Computed values

| crystal | symmetry | case | experiment | method | remark | result |
|---|---|---|---|---|---|---|
| KCN | R3m | at 10 GPa | KCN (cubic, Fm-3m) at ambient pressure: density = 1.55 g/cm³ (298 K) | DFT-HSE06 | - | a 4.823 Å; length of lattice vector c 6.726 Å; density ρ 2.394 g/cc; average nearest-neighbor distance 1.681 Å; shortest K–X distance (X in the first shell) 2.711 Å; largest K–ligand distance in the first coordination shell 2.850 Å |
| AgCu | P21/m | -1.5% uniaxial strain along [001] | - | DFT-PBEsol | - | volume 14.0 Å³/atom |
| BaTiP2 | Cmcm, no. 63 | - | - | DFT-PBEsol | - | volume 23.1 Å³/atom |
| C3F3BrN2S3 | P21/m | on the lattice of C3H3BrN2S3 | - | rVV10 | - | CBM effective mass 2.54 mₑ |
| HfTaSnS6 | P3m1, no. 156 | - | - | HSE06+D3(BJ) | doubtful: the run may have ended in a false, metastable or unconverged electronic or spin state | near-Fermi-level density of states (DOS, window half-width ≈ 0.2 eV) 0.133 states/eV per atom |
| Ag2CdSiS3Te | Cm | - | - | DFT-HSE06 | - | calculated smallest direct gap 1.766 eV; hole effective mass (harmonic mean over directions) 0.784 mₑ |
| ScZn3AlO6 | R3m, no. 160 | - | - | SevenNet-0 (machine-learned potential) | - | bulk modulus B0 153 GPa |
| β-gallium telluride | - | - | GaTe (P63/mmc): smallest direct gap = 1.45 eV (film, optical transmission) | HSE06+D3(BJ) | - | calculated smallest direct gap 1.468 eV |
| CoAsO4 | C2/m, no. 12 | - | - | rev-vdW-DF2 | - | bulk modulus B0 79 GPa |
| PtNi2Cu3 | Amm2, no. 38 | - | - | DFT-r2SCAN | - | largest Pt–ligand distance in the first coordination shell 2.608 Å |
| barium fluoride | P63/mmc, no. 194 | at 16 GPa | BaF2 (Fm-3m) at ambient pressure: refractive index = 1.46 (at 588 nm) | HSE06+BSE | - | 589 nm reflectivity 7.738 %; refractive index n (λ = 589 nm) 1.771; refractive index n (λ = 193 nm) 2.027; extinction coefficient k at 193 nm 0.000 |
| Nb8Ag | I4/mmm, no. 139 | - | - | HISS | - | calculated E_gap 0.00 eV |
| Ru5NiSi6 | C2/m, no. 12 | -1% [010] uniaxial strain | - | DFT-PBEsol | - | volume 12.2 Å³/atom |
| Y3Ni4Sn4 | Immm, no. 71 | - | - | DFT-HSE06 | - | calculated E_gap 0.00 eV |
| Cd2Zn8Se3STe6 | Pm, no. 6 | - | - | SCAN0 | - | calculated E_gap 1.80 eV |
| titanium trialuminide | Fm-3m, no. 225 | - | TiAl3 (D0_22, I4/mmm): density = 3.369 g/cm³ | DFT-r2SCAN | - | density ρ 3.357 g/cc; average nearest-neighbor distance 2.745 Å; a 6.340 Å; mean bond length between the Al site and its 8 nearest neighbours 2.745 Å |